{"formula": "Si2N2O", "sg": "Cmc21", "case": "+2% uniaxial strain along [100]", "xc": "PET-OMat-S (machine-learned potential)", "cell volume per atom [A^3/atom]": 12, "experiment": "unstrained Si2N2O (Cmc21): volume = 11.81 Å³/atom (diffraction)"}
{"formula": "TiPO4", "sg": "Cmcm", "xc": "PBE+U", "remark": "doubtful", "mean density of states in a window of roughly ±0.4 eV centred on E_F [states/eV per atom]": 0.113}
{"formula": "monoclinic CoFe", "sg": "C2/m, #12", "xc": "DFT (PBE)", "lattice constant a [Å]": 9.018, "lattice constant b [Å]": 2.827, "cell parameter along the c axis [Å]": 8.071, "theoretical density [g/cm^3]": 8.319, "average nearest-neighbor distance [Å]": 2.443, "β (conventional cell) [deg]": 117.0, "experiment": "CoFe (phase not stated): density = 8031 kg/m³"}
{"formula": "orthorhombic TaVSe5", "sg": "Pmc2_1, #26", "xc": "DFT (PBEsol)", "calculated band-gap energy [eV]": 0.0}
{"formula": "MnTi2PbO6", "sg": "R3", "xc": "r2SCAN meta-GGA", "net magnetization [μB/atom]": 0.5}
{"formula": "hexagonal Be2InN2Cl", "sg": "P-6m2, #187", "xc": "DFT (PBE)", "enthalpy of formation [eV per atom]": -0.3}
{"formula": "monoclinic Sr2HfSnO6", "sg": "C2/m, #12", "case": "P = 4 GPa", "xc": "HSE06@PBE", "calculated lowest direct band-gap energy E_dir [eV]": 6.308}
{"formula": "hexagonal ordered Pt2Ge0.5Si0.5", "sg": "P-6m2, #187", "xc": "DFT (PBE)", "theoretical density [g/cm^3]": 15.64, "average nearest-neighbor distance [Å]": 2.549, "lattice constant a [Å]": 4.159, "cell parameter along the c axis [Å]": 6.246, "mean first-shell distance at the Pt site [Å]": 2.813}
{"formula": "Sc2GaN3", "sg": "P-3m1", "xc": "DFT (PBEsol)", "cell volume per atom [A^3/atom]": 11}
{"formula": "hexagonal Hf6VSiC4", "sg": "P-6m2, #187", "xc": "r2SCAN meta-GGA", "mean density of states in a window of roughly ±0.4 eV centred on E_F [states/eV per atom]": 0.447, "spin polarisation of the electronic states near the Fermi level [%]": 11.45, "highest spin magnetic moment among all atomic sites [μB]": 1.818}
{"formula": "orthorhombic AlTaO4", "sg": "Cmmm, #65", "case": "P = 9 GPa", "xc": "PET-OMAD-S (machine-learned potential)", "remark": "without LO-TO splitting", "highest optical phonon frequency at Γ [1/cm]": 875}
{"formula": "CdCl2-type NiCl2", "case": "P = 4.5 GPa", "xc": "DFT (PBEsol)", "highest spin magnetic moment among all atomic sites [μB]": 1.434, "experiment": "NiCl2 (R-3m) at ambient pressure: ordered moment = 2.11 μB (for Ni)"}